NaPbInCl6 (P-31c) by r²SCAN+rVV10 → VB1–VB2 splitting 0.28 eV
Na2Ir(OH)6 (P-1) by r²SCAN+rVV10 shifted to the HSE06 gap → principal refractive index at 589 nm (axis inclined 38° to c) 1.78, RI at 589 nm (vibration direction 17° from b) 1.87, refractive index at 589 nm for light polarized at 46° to a 1.92
C14H17N5OS2Zn (P-1) by r²SCAN+rVV10 shifted to the HSE06 gap → RI at 589 nm (vibration direction 31° from b) 1.76, refractive index at 589 nm for light polarized at 42° to a 1.84, principal refractive index at 589 nm (axis inclined 26° to c) 1.91
ZrTiGe (P-62m) by r²SCAN → unscreened Drude plasma energy 2.58 eV, minimum Drude plasma frequency over polarization directions 1.74 eV, ħω of the lowest plasmon 17.78 eV, −ε1/ε2 at 633 nm 0.22, solar absorptance at zero transmittance 46 %, fraction of daylight transmitted by a 10-nm-thick film 32 %
CaLaPd5Sn2 (P4/mmm) by r²SCAN → Drude plasma energy ħΩ_p 4.30 eV, Fermi velocity vF (rms) 6.02 ×10⁵ m/s, ρ0λ product 16.9 ×10⁻¹⁶ Ω m², minimum plasma frequency 3.57 eV, maximum Drude plasma frequency 4.62 eV, resistivity scaling figure of merit ρλ for the best axis 14.5 ×10⁻¹⁶ Ω m²
V3Mo6Cr2 (C2/m) by r²SCAN → bulk modulus B0 201 GPa
Ba8Rh3Au (R-3m) by r²SCAN+rVV10 → elastic constant C11 32.0 GPa, elastic constant C12 12.6 GPa, elastic constant C13 9.0 GPa, elastic constant C33 11.3 GPa, elastic constant C44 5.1 GPa, elastic constant C14 1.5 GPa
ordered Hg0.5Zn0.5O (R-3m) by HSE06 → theoretical minimum direct band gap 2.32 eV, theoretical band gap with SOC 2.29 eV, theoretical spin-orbit-corrected direct band-gap energy 2.36 eV
Bi4Ti3O12 (Cc) by r²SCAN → effective mass of electrons 1.40 m₀
La4PdS7 (C2/m) by r²SCAN → real part of the dielectric function at 633 nm 7.5, ε″(633 nm) 1.9
TiNi2Ru (P4/mmm) by r²SCAN → ε2 at 0.5 eV excluding the intraband (Drude) term 42, ε2 at 0.75 eV excluding the intraband (Drude) term 28, ε2 at 1 eV excluding the intraband (Drude) term 31, ε2 at 1.25 eV excluding the intraband (Drude) term 46, ε2 at 1.5 eV excluding the intraband (Drude) term 45, ε2 at 2 eV excluding the intraband (Drude) term 45
YGa2Si (P4/mmm) by r²SCAN → mean Y Bader volume 14.7 Å3, mean Ga Bader volume 19.2 Å3, mean Si Bader volume 22.1 Å3
Na2Cr(AsO4)(CO3) (P21/m) by r²SCAN+U → effective mass of electrons 2.20 m₀
VAgAl2 (P4/mmm) by r²SCAN → absorptive part ε2 of the interband dielectric function averaged from 800 to 2500 nm 37
PtNb8S20 (C2/m) by r²SCAN+rVV10 → mean Pt Bader volume 18.9 Å3, mean Nb Bader volume 12.2 Å3, mean S Bader volume 22.9 Å3
LaZn4 (I4/mmm) by r²SCAN → formation energy per atom -0.37 eV/atom; vs experiment: LaZn4 (Cmcm): formation enthalpy -162 kJ/mol (powder, 298 K, solution calorimetry in liquid tin)
KHg5Cl11 (C2/m) by r²SCAN+rVV10 → formation energy per atom -1.03 eV/atom
GdThPd2 (Amm2) by r²SCAN → shortest Gd–Pd bond length 2.98 Å, nearest-neighbour spacing d(Pd–Pd) 3.00 Å, shortest Th–Pd bond length 3.00 Å
Ca3Ag2Au (Cmmm) by r²SCAN → elastic constant C11 69.3 GPa, elastic constant C12 31.0 GPa, elastic constant C13 34.0 GPa, elastic constant C22 65.5 GPa, elastic constant C23 33.3 GPa, elastic constant C33 67.3 GPa
Sr2Pt4Ge3Sb (P-4m2) by r²SCAN → ε2 at 3 eV excluding the intraband (Drude) term 6.6, ε2 at 5 eV excluding the intraband (Drude) term 7.0
Na2VOF4 (C2/c) by r²SCAN+U → mean atomic volume 12.9 A^3/atom
La3Co2Ge7 (Cmmm) by r²SCAN → mean La Bader volume 21.2 Å3, mean Co Bader volume 14.3 Å3, mean Ge Bader volume 21.2 Å3
SrAu6Ge (R-3m) by r²SCAN → mean atomic volume 22.1 A^3/atom
KPt2Pb2 (C2/m) by r²SCAN → ratio of absorption cross-section to particle volume for a small sphere suspended in water at wavelengths of 400 to 700 nm 23 μm²/μm³, ratio of absorption cross-section to particle volume for a small sphere suspended in water at wavelengths of 700 to 1350 nm 6.6 μm²/μm³